We ran DFT-r2SCAN on monoclinic Ag$_{3}$POSe$_{3}$ (Cm, no. 8) and found that its mean radius of the first coordination shell around the silver site is 2.675 Å.
We ran DFT-r2SCAN on beta-caesium lead bromide and found that its median energy of optical excitations is 6.025 eV.
We ran HSE06+D3(BJ) on triclinic C$_{2}$H$_{7}$N$_{3}$O$_{2}$ (P-1, no. 2) and found that its theoretical band gap is 5.24 eV.
When trigonal Sr$_{3}$Y$_{2}$MoO$_{9}$ (P-3m1, no. 164) (keeping the Ba$_{3}$Y$_{2}$MoO$_{9}$ lattice) is calculated with B1WC, the theoretical band gap is 3.16 eV.
When monoclinic Cs$_{4}$HClBr$_{2}$ (P2/m, no. 10) is calculated with DFT (LDA) (remark: doubtful), the electron band mass is 0.63 m0.
When rhombohedral zinc orthogermanate (R-3, no. 148) (under uniaxial strain of -1% in the [0001] direction) is calculated with PET-OMAD-S+D3(BJ) (machine-learned potential), the energy relative to the unstrained structure is 0.635 meV atom⁻¹ and the tension-positive uniaxial stress is -1.566 GPa.
When monoclinic HfSnS$_{3}$Se (Cm, no. 8) is calculated with rev-vdW-DF2, the ΔH$_{f}$ is -0.98 eV per atom.
When P9Se4S2 (P-1) is calculated with AM05 (remark: doubtful: it includes the strain energy of another functional's geometry), the ΔH$_{f}$ is -0.04 eV per atom.
When triclinic C$_{6}$H$_{6}$Br$_{2}$N$_{2}$O (P-1, no. 2) is calculated with HSE06+D3 (remark: doubtful), the hole conductivity effective mass (directional harmonic mean) is 3.969 m0.
When orthorhombic ZrAgAl (Imma, no. 74) is calculated with PET-MAD-S 1.6 (machine-learned potential), the V/N is 18.0 Å3/atom.
When rhombohedral Rb$_{2}$MoWCl$_{12}$ (R-3m, no. 166) is calculated with DFT-PBEsol, the magnetic moment per atom is 0.12 μ_B/atom.
We ran DFT-PBEsol on quaternary Heusler CrFeCoGe (+1.6% biaxial strain parallel to (001)) and found that its magnetic moment per atom is 0.75 μ_B/atom. In experiments on unstrained CrFeCoGe (F-43m), the saturation moment per atom is 0.75 μB (polycrystal, 5 K, M(H) in a PPMS).